| crystal | symmetry | system | functional | remark | volume [Å³/atom] | lab value |
|---|---|---|---|---|---|---|
| zinc mercury oxide (ZnHgO2) | C2/c | -1.5% biaxial strain in the (001) plane | r²SCAN | - | 13.1 | - |
| cesium oxide (Cs2O) | P42/mnm | - | PBEsol | - | 34.6 | Cs2O (R-3m): volume = 33.10 Å³/atom (diffraction) |
| indium aluminum antimonide (In3AlSb4) | Pm | - | HSE06 | - | 33.5 | - |
| Pt7Pd | Fm-3m | - | WC | - | 15.1 | - |
| MgCdSnS3 | P3m1 | +0.5% biaxial strain in the (11-20) plane | r²SCAN | - | 21.0 | - |
| CdHg4SeTe4 | R3m | +4.5% biaxial strain in the (11-20) plane | PBEsol | - | 34.9 | - |
| zirconium ruthenium silicide (ZrRu2Si) | Fm-3m | at 6 GPa | PET-MAD-S 1.6 (machine-learned potential) | - | 14.2 | - |
| ScOCl | Pmmn | - | r²SCAN+D3(BJ) | - | 18.4 | - |
| Cs2Al2Se3S | Pm | - | rev-vdW-DF2 | - | 37.5 | - |
| ZrIrGe | P-62m | - | MACE-MPA-0 (machine-learned potential) | - | 16.9 | - |
| β-Mg2Si | - | -2% biaxial strain in the (111) plane | PBEsol | - | 20.4 | unstrained Mg2Si (Fm-3m): volume = 21.34 Å³/atom (diffraction) |
| TaNi2Cu | I-4m2 | - | EAM (force field) | - | 12.1 | - |
| Sn4STe3 | R-3m | +2% uniaxial strain along [11-20] | r²SCAN+SOC | - | 30.3 | - |
| AuZn intermetallic | P213 | - | LDA | - | 15.0 | AuZn (Pm-3m): volume = 15.58 Å³/atom (diffraction) |
| magnesium zinc oxide (MgZnO2) | P4/nmm | at 1.5 GPa | rigid-ion Morse (force field) | - | 9.2 | - |
| BaNiO3 | P63mc | +1.6% uniaxial strain along [1-100] | r²SCAN | doubtful | 13.3 | unstrained BaNiO3 (P63mc): volume = 13.20 Å³/atom (diffraction) |
| In3GaAs3Sb | R3m | - | PET-OMat-S (machine-learned potential) | - | 29.7 | - |
| YScGe | P4/nmm | - | HSE06 | - | 23.2 | - |
| K2Po | I4/mmm | - | r²SCAN+D3(BJ)-ATM | - | 47.6 | - |
| L10 PdMn | - | - | HSE06 | - | 15.5 | volume = 14.84 Å³/atom (diffraction) |
| Be2Sn2PAs3 | C2 | +1.5% biaxial strain in the (001) plane | rMS-RPBEl | - | 22.5 | - |
| thallium gallium aluminum phosphide (TlGa3Al2P6) | P3m1 | - | r²SCAN | - | 21.4 | - |
| Cd2Be3S2Te3 | R3m | - | PBEsol | - | 23.1 | - |
| LaOs2Al2B | P4/mmm | - | r²SCAN | - | 16.9 | - |
| CIN | R3m | at 3 GPa | rVV10 | - | 21.0 | - |
| Cu2Al3 intermetallic | P-3m1 | - | MACE-MPA-0 (machine-learned potential) | - | 14.8 | - |
| TiSiC2 | Cm | - | r²SCAN | - | 11.7 | - |
| Lu4S4TeSe | C2/m | - | rev-vdW-DF2 | - | 26.3 | - |
| Cr2Mn | Cmcm | -0.8% biaxial strain in the (010) plane | HSE06 | - | 10.8 | - |
| VBiSrBaO6 | R3 | - | LC-ωPBE | - | 15.0 | - |
| HgAu2GeTe4 | I-42m | - | PBEsol | - | 31.0 | - |
| magnesium yttrium arsenide (Mg2YAs2) | P-3m1 | - | r²SCAN | - | 22.2 | - |